DFT results

compound & space group & case & functional & remark & result & measured \\
\hline
L10 NiFe & P4/mmm & - & r²SCAN & - & magnetic moment 1.76 μB per atom & Fe0.5Ni0.5 (alloy, Fm-3m): saturation moment per atom 1.69 μB (experimental value quoted from Swartzendruber et al.) \\
BaCu$_3$O$_4$ & Pm$\bar{3}$n & - & r²SCAN & doubtful: two programs disagree under PBEsol & formation energy -1.07 eV per atom & - \\
RuPt & Pmma & - & GGA-PBEsol & - & density of states within about 0.4 eV of the Fermi level 1.463 states/eV per atom & - \\
IrZrTe4 & P2/m & - & r2SCAN+rVV10 & - & density of states within about 0.2 eV of the Fermi level 0.413 states/eV per atom; shear modulus (Hill average) 13.45 GPa; Young's modulus (Hill average) 35.02 GPa; Poisson's ratio (Hill average) 0.302; longitudinal speed of sound in a polycrystal 2.466 km/s; transverse speed of sound in a polycrystal 1.313 km/s & - \\
Sc$_2$Al & P6$_3$/mmc & under biaxial strain of -0.5% in the (10$\bar{1}$0) plane & r²SCAN & - & lattice constant c 6.137 Å; density 3.058 g/cm³; mean distance to the nearest neighbour 2.902 Å; shortest distance from Al to its first shell of neighbours 2.819 Å; longest distance from Al to its first shell of neighbours 3.230 Å; strain normal to the (10-10) plane 0.326 % & unstrained Sc2Al (Ni2In type, P63/mmc): a = 4.888, c = 6.166 Å (powder, X-ray diffraction) \\
Ga$_2$CS & I$\bar{4}$2d & - & GGA-PBEsol & without LO-TO splitting & highest zone-center phonon 692 cm⁻¹ & - \\
double perovskite Ba$_2$MgMoO$_6$ & - & - & LAK & doubtful: it includes the strain energy of another functional's geometry & formation energy -2.94 eV per atom & - \\
Cu$_3$AuZn & C2/c & - & HSE & - & theoretical band gap 0.00 eV & - \\